{"formula": "Ti₇W₆O₃₀", "sg": "P3, No. 143", "xc": "hybrid DFT (HSE06)", "theoretical band-gap energy [eV]": 0.00}
{"formula": "TaP", "sg": "I4₁md, No. 109", "case": "+1.6% uniaxial strain along [110]", "xc": "DFT (PBEsol)", "theoretical band-gap energy [eV]": 0.00, "experimental value": "unstrained TaP (I41md): band gap = 0 eV (metallic, no gap)"}
{"formula": "MgMn₄S₃Se₂", "sg": "R3m, No. 160", "xc": "DFT (r2SCAN)", "remark": "not the ground state", "theoretical band-gap energy [eV]": 0.74}
{"formula": "SrMg₂AgSi", "sg": "I4mm, No. 107", "xc": "DFT (r2SCAN)", "theoretical band-gap energy [eV]": 0.00}
{"formula": "Rb₂SrCaAsP", "sg": "Pm, No. 6", "case": "+3% uniaxial strain along [100], other dimensions held", "xc": "PBE0", "theoretical band-gap energy [eV]": 2.38}
{"formula": "Ag₂HgSnSTe₃", "sg": "Cm, No. 8", "case": "+1.6% biaxial strain in the (010) plane", "xc": "evGW@r²SCAN", "theoretical band-gap energy [eV]": 0.29}
{"formula": "Zn6Se5Te", "sg": "P-3m1", "xc": "DFT (r2SCAN)", "theoretical band-gap energy [eV]": 0.00}
{"formula": "C₈H₈N₁₈O₈", "sg": "P1̄, No. 2", "xc": "r²SCAN+D3(BJ)", "theoretical band-gap energy [eV]": 1.90}